Computed values

[r²SCAN] silver indium telluride AgInTe2 (R3m, no. 160) (remark: doubtful: it includes the strain energy of another functional's geometry): ΔHf = -0.3 eV atom⁻¹ [lab value: AgInTe2 (I-42d): formation enthalpy = -115 kJ/mol (at 298 K, by electromotive force measurements)]
[GGA-PBE] SnSi4C5 (P3m1, no. 156): ΔHf = 0.0 eV atom⁻¹
[r²SCAN] YScInN3 (Imm2): ΔHf = -1.4 eV atom⁻¹
[PBE+D3(BJ)] Hf2S3Te (P3m1, no. 156): ΔHf = -1.5 eV atom⁻¹
[LDA] copper sulfide Cu3S4 (Fd-3m, no. 227) (remark: doubtful: it includes the strain energy of another functional's geometry): ΔHf = -0.2 eV atom⁻¹
[SevenNet-0 (machine-learned potential)] intermetallic LiY3Pd2Ag2 (R-3m, no. 166): ΔHf = -0.3 eV atom⁻¹
[r²SCAN] ruthenium palladium titanium silicide RuPdTiSi6 (P3m1, no. 156) (remark: doubtful: it includes the strain energy of another functional's geometry): ΔHf = -0.3 eV atom⁻¹
[PW91] intermetallic Mo6IrPt (Pm-3, no. 200) (remark: doubtful: it includes the strain energy of another functional's geometry): ΔHf = -0.1 eV atom⁻¹